{"compound": "Ta₂NbN₃", "space_group": "P6̄m2", "method": "r2SCAN+rVV10", "density of states within about 0.2 eV of the Fermi level [states/eV per atom]": 0.038}
{"compound": "BaAuP", "space_group": "P6₃/mmc", "method": "DFT (PBEsol)", "bulk modulus [GPa]": 68}
{"compound": "Cs₃LiF₄", "space_group": "Pm3̄m", "method": "r2SCAN+D4", "remark": "doubtful: it includes the strain energy of another functional's geometry", "energy of mixing from LiF and CsF in the Fm-3m structure [meV/atom]": 303.2}
{"compound": "Ca₄SO₃", "space_group": "Pm3̄m", "method": "DFT (LDA)", "calculated band gap [eV]": 2.68}
{"compound": "Mo₃Ir", "space_group": "Pm3̄n", "method": "DFT (PBEsol)", "density [g/cm³]": 13.22, "mean distance to the nearest neighbour [Å]": 2.543, "lattice constant a [Å]": 4.940, "mean distance from the Mo site to its 14 nearest neighbours [Å]": 2.870, "experimental value": "a = 4.97 Å (experimental value quoted from ICSD 600761)"}
{"compound": "AlBN₂", "space_group": "R3m", "method": "DFT (PBEsol)", "elastic Debye temperature [K]": 1070}
{"compound": "hcp Re", "space_group": "P63/mmc", "method": "LAK", "density of states within about 0.2 eV of the Fermi level [states/eV per atom]": 0.761, "mean Fermi velocity [10⁵ m/s]": 5.644}
{"compound": "boron nitride (BN)", "space_group": "Fmm2", "system": "+0.5% biaxial strain in the (010) plane", "method": "rev-vdW-DF2", "longest distance from N to its first shell of neighbours [Å]": 1.458, "strain normal to the (010) plane [%]": 0.036}
{"compound": "GaAl₂P₂N", "space_group": "I4̄m2", "method": "PET-OMat-S+D3(BJ) (machine-learned potential)", "lowest optical phonon at the zone centre (negative if imaginary) [cm⁻¹]": 104.0, "mean lattice thermal conductivity at 300 K [W/(m K)]": 29.70, "lattice thermal conductivity across the c axis at 300 K [W/(m K)]": 34.36, "mean lattice thermal conductivity at 300 K with a single isotope of each element [W/(m K)]": 30.29}
{"compound": "antifluorite dilithium selenide", "system": "-1% biaxial strain in the (111) plane", "method": "DFT (PBEsol)", "remark": "without LO-TO splitting", "top optical phonon [cm⁻¹]": 362}
{"compound": "cubic BaF2", "space_group": "Fm-3m", "system": "at 2 GPa", "method": "DFT (PBE)", "calculated smallest direct gap [eV]": 7.190, "experimental value": "BaF2 (fluorite, Fm-3m) at ambient pressure: smallest direct gap 11.0 eV (single crystal, Γ15-Γ1 interband transition, above exciton peak, reflection spectra)"}
{"compound": "TiAgGa₂", "space_group": "I4̄m2", "method": "DFT (r2SCAN)", "volume [Å³ per atom]": 16.3}